Calculated properties

With DFT-HSE06, we obtain for Mg₄RbP₂Sb [P4/mmm, no. 123] a theoretical E_gap of 1.56 eV.

Calculations on AuCa₂O₂Br [R3̄m, no. 166] with DFT-r2SCAN yield a theoretical E_gap of 3.25 eV.

With HISS, we obtain for zircon VScO₄ a theoretical E_gap of 5.06 eV. Measurements on it find an optical gap of 3.49 eV (77 K, lowest band of the luminescence excitation spectrum).

With DFT-PBEsol, we obtain for AlBN₂ [P3m1, no. 156] (at 4 GPa) a theoretical E_gap of 4.00 eV.

Calculations on W₂InScO₈ [P3̄m1, no. 164] (at 6 GPa) with DFT-r2SCAN yield a theoretical E_gap of 2.53 eV.

With N12-SX, we obtain for FeMnSe₂ [P4̄m2, no. 115] a theoretical E_gap of 0.00 eV.

With HSE12, we obtain for Ba₂Br₅ [Ibam, no. 72] a theoretical E_gap of 0.00 eV.

Calculations on Cu₂ZnMg₂O₅ [Imm2, no. 44] with PBEsol+DMFT yield a theoretical E_gap of 3.56 eV.

With r²SCAN+SOC, we obtain for Ga₆Ca [P4/mmm, no. 123] (on the lattice of SrGa6) a theoretical E_gap of 0.00 eV.

Calculations on AlN [Fm-3m] with DFT-HSE06 yield a theoretical E_gap of 6.12 eV. Measurements on AlN (phase not stated) find a band gap of 6.2 eV (extrapolated to 0 K, Varshni fit).

Calculations on ZnCdMg₂O₄ [P4̄m2, no. 115] (at 8 GPa) with GW (G0W0@r²SCAN) yield a theoretical E_gap of 3.44 eV.

Calculations on PbClI [P3m1, no. 156] with r²SCANh yield a theoretical E_gap of 3.53 eV.

With DFT-r2SCAN, we obtain for Ga₂Zn₂Pt₂Mg [R3̄m, no. 166] a theoretical E_gap of 0.00 eV.

With HSE06@PBE, we obtain for PtK₂S₂ [Immm, no. 71] a theoretical E_gap of 2.36 eV.

Calculations on In₂O₃ [C2/m, no. 12] with LC-ωPBE yield a theoretical E_gap of 7.59 eV. Experimentally, In2O3 (cubic, Ia-3) has a band gap of 2.8 eV (direct).

With EV93, we obtain for BiSeO [I4/mmm, no. 139] a theoretical E_gap of 0.81 eV.